1. NiAs-type aluminum arsenide (space group P63/mmc), ε_[0001] = +2%, uniaxial: r2SCAN strain averaged over the two transverse directions -0.618 %
2. CaMgCu (space group I4mm): PET-OMat-S (machine-learned potential) c44 23.55 GPa, ν (Hill average) 0.280, longitudinal sound speed in the polycrystalline material 4.495 km/s, S-wave velocity of the polycrystalline material 2.485 km/s, Θ_D (elastic) 292.3 K
3. ε-indium monoselenide: HSE06+D3 computed E_g 1.21 eV [expt.: band gap = 1.31 eV (4 K, near-band-edge photoluminescence peak)]
4. Al2CaTe4 (space group I422): r2SCAN CBM effective mass 0.30 m₀
5. In2O3S3Si2 (space group P1), ε_[001] = +2%, uniaxial: HSE06 average volume per atom 17.4 Å^3/atom
6. ZrSi2C3 (space group Imm2), +3% uniaxial strain along [010], other dimensions held: HSE06 mean distance to the closest neighbouring atom 1.950 Å, distance from carbon to the closest atom in its first coordination shell 1.897 Å, maximum first-shell C–neighbour separation r_max 2.155 Å
7. Ag2La3LiO6 (space group C2/m): PBEsol static dielectric constant κ 12.7
8. Ag2S (space group Cmcm): r2SCAN-L average volume per atom 20.6 Å^3/atom [expt.: Ag2S (P21/c): volume = 18.90 Å³/atom (diffraction)]
9. ScAgSe2 (space group R3m), +1.5% uniaxial strain along [0001]: r2SCAN average volume per atom 23.9 Å^3/atom
10. HfN2Zn (space group I-42d), +2.4% biaxial (001) strain at constant perpendicular cell length: r2SCAN+D3(BJ) lowest zone-center optical phonon frequency (negative if imaginary) 139.2 1/cm, mean electronic dielectric constant ε_∞ 6.223, directionally averaged long-wavelength refractive index 2.495, Δn (n_e − n_o) 0.038
11. CaCuNi (space group Imma): PBEsol bulk modulus 91 GPa
12. MgScCu3Ag (space group R3m): PBEsol near-Fermi-level density of states (DOS, window half-width ≈ 0.2 eV) 0.554 states/eV per atom
13. SeSn2 (space group P63/mmc): optB88-vdW near-Fermi-level density of states (DOS, window half-width ≈ 0.2 eV) 0.450 states/eV per atom
14. CuPdZn2 (space group Pmmn): r2SCAN cell length a 4.339 Å, cell parameter along the b axis 5.432 Å, unit-cell parameter c 4.507 Å, mass per unit volume 9.403 g cm⁻³, mean distance to the closest neighbouring atom 2.615 Å
15. ordered Mg0.25Cd0.75 (space group I4/mmm): SG4 near-Fermi-level density of states (DOS, window half-width ≈ 0.2 eV) 0.356 states/eV per atom, direction-averaged ω_p 9.168 eV, intraband plasma frequency ω_p (E ∥ ab) 9.085 eV, Drude ħω_p (c-axis component) 9.332 eV, orientation-averaged ρλ product 8.274 10⁻¹⁶ Ω m², basal-plane resistivity scaling figure of merit (ρ_0λ) 8.498 10⁻¹⁶ Ω m²
16. ClFeNaO6 (space group P312): MACE-MPA-0+D3(BJ) (machine-learned potential) (remark: doubtful: it relaxed to a cell whose proportions differ from the given one's by over 8%) lowest zone-center optical phonon frequency (negative if imaginary) 109.7 1/cm
17. PtTe3 (space group P4/mmm): MS-PBEl formation energy from the elements 0.06 eV/atom
18. Al3NiTa2 (space group R-3m): r2SCAN average volume per atom 14.6 Å^3/atom
19. titanium orthosilicate (TiSiO4) (space group Cmmm), at 5 GPa: PBE0 computed E_g 3.44 eV
20. CGaW2 (space group P63/mmc), at 3 GPa: HSE06 near-Fermi-level density of states (DOS, window half-width ≈ 0.2 eV) 0.410 states/eV per atom
21. AsCaMoO6 (space group P312): PBEsol (remark: doubtful) c44 39.51 GPa, ν (Hill average) 0.306, longitudinal sound speed in the polycrystalline material 6.109 km/s, S-wave velocity of the polycrystalline material 3.230 km/s, Θ_D (elastic) 465.2 K
22. LuRbTe2 (space group R-3m): PBEsol (remark: without LO-TO splitting) highest-frequency Γ mode without LO–TO splitting 144 1/cm
23. PdPtTiZn (space group I-4m2): revTPSS (remark: doubtful: it includes the strain energy of another functional's geometry) formation energy from the elements -0.75 eV/atom
24. WZr4 (space group I4/m): EAM (force field) (remark: without LO-TO splitting) highest-frequency Γ mode without LO–TO splitting 207 1/cm